Simulation summary

DFT-PBEsol predicts that RuCu [P-6m2] has a crystallographic density D_x of 10.81 g/cc, an average nearest-neighbor distance of 2.607 angstrom, an a of 2.607 angstrom, a c-axis lattice parameter of 4.298 angstrom and an average nearest-neighbor distance at the 12-coordinate Cu site of 2.615 angstrom. DFT-PBEsol gives CuNiAl2 [Fm-3m] a crystallographic density D_x of 5.973 g/cc, an average nearest-neighbor distance of 2.515 angstrom, an a of 5.808 angstrom and an average nearest-neighbor distance at the 8-coordinate Cu site of 2.515 angstrom. In experiments on MoC (P-6m2), the density is 8.774 g/cm³ (WC type, 298 K, theoretical, from lattice constants) and a = 2.898, c = 2.809 Å (γ, x-ray diffraction). DFT-PBEsol predicts that gamma-MoC [P-6m2] has a crystallographic density D_x of 8.809 g/cc, an average nearest-neighbor distance of 2.182 angstrom, an a of 2.893 angstrom, a c-axis lattice parameter of 2.808 angstrom and an average nearest-neighbor distance at the 6-coordinate C site of 2.182 angstrom. DFT-PBEsol predicts that MgSc3B8 [P6/mmm] has a crystallographic density D_x of 3.484 g/cc, an average nearest-neighbor distance of 2.032 angstrom, an a of 6.220 angstrom, a c-axis lattice parameter of 3.495 angstrom, an average distance between Mg and its 12 nearest neighbours of 2.504 angstrom and an average distance between Sc and its 12 nearest neighbours of 2.506 angstrom. DFT-PBEsol predicts that ZrWN [P3m1] has a crystallographic density D_x of 11.67 g/cc, an average nearest-neighbor distance of 2.153 angstrom, an a of 3.131 angstrom, a c-axis lattice parameter of 4.843 angstrom and an average nearest-neighbor distance at the 3-coordinate Zr site of 2.226 angstrom. In the lab, LiTiSe2 (P-3m1) shows a = 3.644, c = 6.48 Å. DFT-PBEsol gives 1T-LiTiSe2 a crystallographic density D_x of 5.001 g/cc, an average nearest-neighbor distance of 2.592 angstrom, an a of 3.559 angstrom, a c-axis lattice parameter of 6.439 angstrom and an average nearest-neighbor distance at the 6-coordinate Se site of 2.611 angstrom. DFT-PBEsol predicts that Mg3S2 [R32] has a crystallographic density D_x of 2.210 g/cc, an average nearest-neighbor distance of 2.544 angstrom, an a of 6.082 angstrom, a c-axis lattice parameter of 9.645 angstrom and an average nearest-neighbor distance at the 8-coordinate Mg site of 2.968 angstrom. In the lab, WC (P-6m2) shows a density of 15630 kg/m³ (hexagonal) and a = 2.906, c = 2.837 Å (hexagonal WC, ceramic, X-ray diffraction). DFT-PBEsol gives delta-WC a crystallographic density D_x of 15.81 g/cc, an average nearest-neighbor distance of 2.191 angstrom, an a of 2.898 angstrom, a c-axis lattice parameter of 2.828 angstrom and an average nearest-neighbor distance at the 6-coordinate W site of 2.191 angstrom. DFT-PBEsol gives CaGe2 [P-3m1] a crystallographic density D_x of 4.553 g/cc, an average nearest-neighbor distance of 2.689 angstrom, an a of 4.006 angstrom, a c-axis lattice parameter of 4.863 angstrom and an average nearest-neighbor distance at the 6-coordinate Ca site of 3.004 angstrom. Measurements on AlYO3 (orthorhombic perovskite, Pnma) find a density of 5.35 g/cm³. DFT-PBEsol gives AlYO3 [P3m1] a crystallographic density D_x of 4.606 g/cc, an average nearest-neighbor distance of 1.964 angstrom, an a of 3.316 angstrom, a c-axis lattice parameter of 6.203 angstrom and an average nearest-neighbor distance at the 7-coordinate Al site of 2.316 angstrom. DFT-PBEsol predicts that InGaN2 [R3m] has a crystallographic density D_x of 6.604 g/cc, an average nearest-neighbor distance of 1.992 angstrom, an a of 3.347 angstrom, a c-axis lattice parameter of 16.53 angstrom and an average nearest-neighbor distance at the 4-coordinate Ga site of 1.998 angstrom. Experiment gives unstrained Mg2Sn (antifluorite, Fm-3m) a density of 3.53 g/cm³. DFT-PBEsol predicts that antifluorite Mg2Sn [Fm-3m] ((001) in-plane biaxial strain of -1.5%) has a crystallographic density D_x of 3.689 g/cc, an average nearest-neighbor distance of 2.903 angstrom, a minimum first-shell distance around Sn of 2.903 angstrom, a first-shell Sn bond distance (max.) of 2.903 angstrom and a lattice strain Δd/d_0 of the (001) planes of 1.124 %. Experiment gives unstrained Na2S (Fm-3m) a density of 1.856 g/cm³ (293 K). DFT-PBEsol gives antifluorite Na2S ((001) in-plane biaxial strain of -1%) a crystallographic density D_x of 1.917 g/cc, an average nearest-neighbor distance of 2.800 angstrom, a minimum first-shell distance around S of 2.800 angstrom, a first-shell S bond distance (max.) of 2.800 angstrom and a lattice strain Δd/d_0 of the (001) planes of 0.613 %. DFT-PBEsol gives RbNaBr2 [P4/mmm] a crystallographic density D_x of 3.243 g/cc, an average nearest-neighbor distance of 3.248 angstrom, an average distance between Na and its 6 nearest neighbours of 3.250 angstrom and an average distance between Rb and its 6 nearest neighbours of 3.250 angstrom. Measurements on unstrained InP (cubic -43m, F-43m) find a density of 4787 kg/m³, or 4.787 g/cm³. DFT-PBEsol predicts that InP (-1.5% axial strain in the [001] direction) has a crystallographic density D_x of 4.799 g/cc, an average nearest-neighbor distance of 2.540 angstrom, a minimum first-shell distance around In of 2.540 angstrom, a first-shell In bond distance (max.) of 2.540 angstrom and a mean ε_trans of 0.545 %. Experiment gives unstrained SiC (β, face-centered cubic, F-43m) a density of 3.22 g/cm³ (X-ray density). DFT-PBEsol predicts that 3C-SiC [F-43m] (+2% biaxial strain in the (110) plane) has a crystallographic density D_x of 3.114 g/cc, an average nearest-neighbor distance of 1.898 angstrom, a minimum first-shell distance around Si of 1.898 angstrom, a first-shell Si bond distance (max.) of 1.918 angstrom and a lattice strain Δd/d_0 of the (110) planes of -0.550 %. DFT-PBEsol gives InGa2P3 [I-4m2] a crystallographic density D_x of 4.413 g/cc, an average nearest-neighbor distance of 2.394 angstrom, an a of 3.941 angstrom, a c-axis lattice parameter of 16.82 angstrom and an average nearest-neighbor distance at the 4-coordinate Ga site of 2.373 angstrom. In the lab, ZrAl3 (Pm-3m) shows a = 4.05 Å (L12 (α′, metastable)). In the lab, ZrAl3 (tetragonal, I4/mmm) shows a density of 4.1 g/cm³. DFT-PBEsol gives L12 ZrAl3 a crystallographic density D_x of 4.238 g/cc, an average nearest-neighbor distance of 2.878 angstrom, an a of 4.071 angstrom and an average nearest-neighbor distance at the 12-coordinate Al site of 2.878 angstrom. When RuZr (Pm-3m) is measured, a = 3.253 Å (diffraction). DFT-PBEsol predicts that B2 RuZr [Pm-3m] has a crystallographic density D_x of 9.449 g/cc, an average nearest-neighbor distance of 2.800 angstrom, an a of 3.233 angstrom and an average nearest-neighbor distance at the 8-coordinate Zr site of 2.800 angstrom. DFT-PBEsol gives Hf3GeO8 [Immm] a crystallographic density D_x of 8.764 g/cc, an average nearest-neighbor distance of 1.974 angstrom, an a of 6.263 angstrom, a b of 6.674 angstrom, a c-axis lattice parameter of 6.674 angstrom and an average distance between Ge and its 6 nearest neighbours of 1.937 angstrom. In experiments on CuGaS2 (chalcopyrite, I-42d), the density is 4.35 g/cm³. DFT-r2SCAN gives CuGaS2 [R-3m] a crystallographic density D_x of 4.259 g/cc, an average nearest-neighbor distance of 2.207 angstrom, an a of 3.599 angstrom, a c-axis lattice parameter of 20.59 angstrom and an average nearest-neighbor distance at the 4-coordinate S site of 2.372 angstrom. As measured, LaRhSi3 (I4mm) has a = 4.269, c = 9.829 Å (BaNiSn3 type, powder x-ray diffraction). DFT-PBEsol predicts that LaRhSi3 [I4mm] has a crystallographic density D_x of 6.151 g/cc, an average nearest-neighbor distance of 2.519 angstrom, an a of 4.239 angstrom, a c-axis lattice parameter of 9.795 angstrom and a mean distance between the Si site and its first-shell neighbors of 2.463 angstrom. In the lab, unstrained SrF2 (Fm-3m) shows a density of 4.24 g/cm³ (theoretical full density). DFT-PBEsol predicts that strontiofluorite (SrF2) ((001) in-plane biaxial strain of -1.2%) has a crystallographic density D_x of 4.415 g/cc, an average nearest-neighbor distance of 2.485 angstrom, a minimum first-shell distance around Sr of 2.485 angstrom, a first-shell Sr bond distance (max.) of 2.485 angstrom and a lattice strain Δd/d_0 of the (001) planes of 0.931 %. DFT-PBEsol gives WIrGe2 [Fm-3m] a crystallographic density D_x of 14.98 g/cc, an average nearest-neighbor distance of 2.657 angstrom, an a of 6.137 angstrom and an average nearest-neighbor distance at the 8-coordinate Ir site of 2.657 angstrom. DFT-PBEsol gives TiMoSi [P3m1] a crystallographic density D_x of 6.128 g/cc, an average nearest-neighbor distance of 2.533 angstrom, an a of 3.095 angstrom, a c-axis lattice parameter of 5.616 angstrom and an average nearest-neighbor distance at the 6-coordinate Si site of 2.555 angstrom. DFT-PBEsol gives Zr2CN [P4/mmm] a crystallographic density D_x of 7.050 g/cc, an average nearest-neighbor distance of 2.304 angstrom, an average distance between C and its 6 nearest neighbours of 2.307 angstrom and an average distance between N and its 6 nearest neighbours of 2.307 angstrom. DFT-PBEsol predicts that B2AlN3 [I-4m2] has a crystallographic density D_x of 3.447 g/cc, an average nearest-neighbor distance of 1.645 angstrom, an a of 2.707 angstrom, a c-axis lattice parameter of 11.92 angstrom and an average nearest-neighbor distance at the 4-coordinate B site of 1.611 angstrom. DFT-r2SCAN predicts that Nb6InSn [Pm-3] has a crystallographic density D_x of 8.802 g/cc, an average nearest-neighbor distance of 2.704 angstrom, an a of 5.304 angstrom, an average distance between Sn and its 12 nearest neighbours of 2.957 angstrom and an average distance between In and its 12 nearest neighbours of 2.973 angstrom. When YNiSb (F-43m) is measured, a = 6.312 Å (diffraction). DFT-PBEsol gives half-Heusler YNiSb a crystallographic density D_x of 7.253 g/cc, an average nearest-neighbor distance of 2.716 angstrom, an a of 6.272 angstrom and an average nearest-neighbor distance at the 4-coordinate Y site of 2.716 angstrom. Experiment gives YAu (Pm-3m) a = 3.559 Å (CsCl type, 298 K). DFT-PBEsol gives B2 YAu a crystallographic density D_x of 10.61 g/cc, an average nearest-neighbor distance of 3.074 angstrom, an a of 3.550 angstrom and an average nearest-neighbor distance at the 8-coordinate Au site of 3.074 angstrom. Measurements on CaNi2 (Fd-3m) find a = 7.252 Å (cubic Laves phase, powder XRD). DFT-PBEsol predicts that cubic Laves phase CaNi2 has a crystallographic density D_x of 5.927 g/cc, an average nearest-neighbor distance of 2.642 angstrom, an a of 7.067 angstrom and an average nearest-neighbor distance at the 16-coordinate Ca site of 2.962 angstrom. DFT-r2SCAN gives SrLa3Bi2 [Immm] a crystallographic density D_x of 7.222 g/cc, an average nearest-neighbor distance of 3.370 angstrom, an a of 4.776 angstrom, a b of 4.852 angstrom, a c-axis lattice parameter of 18.30 angstrom and an average distance between Sr and its 5 nearest neighbours of 3.423 angstrom.